DFT results

Crystal & Symmetry & lab value & Functional & Remark & Result \\
\hline
lithium nickel sulfide (Li2NiS2) & P-3m1 & - & r2SCAN+rVV10 & - & magnetic moment 0.00 μB per atom \\
rubidium copper chromium fluoride (RbCuCrF6) & Pnma & - & r2SCAN+rVV10 & - & ρ_calc 4.26 g/cm3; formation energy with respect to competing phases -16 meV atom⁻¹; cohesion energy 4.31 eV per atom \\
cesium silver palladium chloride (CsAgPdCl6) & F-43m & - & r2SCAN & - & ρ_calc 3.71 g/cm3; formation energy with respect to competing phases 76 meV atom⁻¹; cohesion energy 2.68 eV per atom \\
lutetium tantalum oxide (Lu4Ta2O11) & P2 & - & PBE & - & V/N 13.1 A^3/atom \\
B2 Mn1 O6 Si1 & R-3 & - & r2SCAN+U & - & enthalpy of formation -2.65 eV per atom \\
Ge1 Li1 Na1 O3 & Cm & - & r2SCAN & - & enthalpy of formation -1.97 eV per atom \\
lithium palladium oxide (Li2PdO2) & Immm & density = 4.85 g/cm³ (Li2CuO2 type, single crystal, X-ray density, single-crystal X-ray diffraction) & PBE & - & ρ_calc 4.76 g/cm3; formation energy with respect to competing phases -35 meV atom⁻¹; cohesion energy 4.00 eV per atom \\
Co1 F1 I4 Y1 & P-42c & - & r2SCAN+U & the magnetic order is undecided & site magnetic moment (max.) 2.62 μB; net magnetization 0.00 T; energy of the lowest non-ferromagnetic order relative to the ferromagnetic state 0.0 meV per magnetic atom \\
radium bismuth iodide (Ra2BiI) & Fd-3m & - & r2SCAN+rVV10 & - & ρ_calc 6.49 g/cm3; formation energy with respect to competing phases -6 meV atom⁻¹; cohesion energy 3.31 eV per atom \\
cesium gold antimonide (CsAuSb) & P63/mmc & - & r2SCAN & - & V/N 37.1 A^3/atom \\
vanadium chromium antimonide (VCrSb4) & P4/nbm & - & r2SCAN & - & modulus of rigidity (G) 19.5 GPa; E-modulus 52 GPa \\
barium silver bromide (BaAgBr3) & Pnma & - & HSEsol & - & theoretical lowest direct bandgap 3.03 eV; ρ_calc 5.36 g/cm3; formation energy with respect to competing phases 7 meV atom⁻¹ \\
CsAlF4 (cesium tetrafluoroaluminate) & P4/mmm & - & r2SCAN & - & enthalpy of formation -3.66 eV per atom \\
manganese beryllium arsenide (Mn2BeAs2) & P42/nmc & - & r2SCAN & - & enthalpy of formation -0.28 eV per atom \\
manganese technetium bromide (MnTcBr6) & Imm2 & - & r2SCAN+U+rVV10 & - & site magnetic moment (max.) 4.45 μB; net magnetization 0.00 T; energy of the lowest non-ferromagnetic order relative to the ferromagnetic state -76 meV per magnetic atom \\
magnesium beryllium fluoride (MgBeF4) & Cmcm & - & r2SCAN & - & enthalpy of formation -3.63 eV per atom \\
Rb5Nb4VO15 & P4 & - & r2SCAN+rVV10 & - & bulk modulus K 62 GPa \\
Ba2 F1 O3 Tl1 & P4/nmm & - & r2SCAN & - & enthalpy of formation -2.41 eV per atom \\
rubidium yttrium fluoride (Rb3YF6) & I4/m & - & r2SCAN & - & magnetic moment 0.00 μB per atom \\
tetragonal BaZn2As2 & - & BaZn2As2 (Pnma): volume = 23.19 Å³/atom (diffraction) & r2SCANh & - & V/N 23.1 A^3/atom \\
Ag5 F12 H2 & P21/c & - & r2SCAN & - & ρ_calc 5.27 g/cm3; formation energy with respect to competing phases 12 meV atom⁻¹; cohesion energy 2.94 eV per atom \\
thallium indium sulfide (TlIn3S5) & C2/m & volume = 23.56 Å³/atom (diffraction) & HSE06 & - & V/N 24.5 A^3/atom \\
α-tellurium dioxide & P41212 & cohesive energy = 3.57 eV per atom (heats of formation) & diffusion Monte Carlo on cohesion (with LDA's fixed nodes) & - & atomisation energy per atom calculated with diffusion QMC 3.48 eV per atom \\
B4 H3 Ni8 & P-42m & - & r2SCAN & - & magnetic moment 0.00 μB per atom \\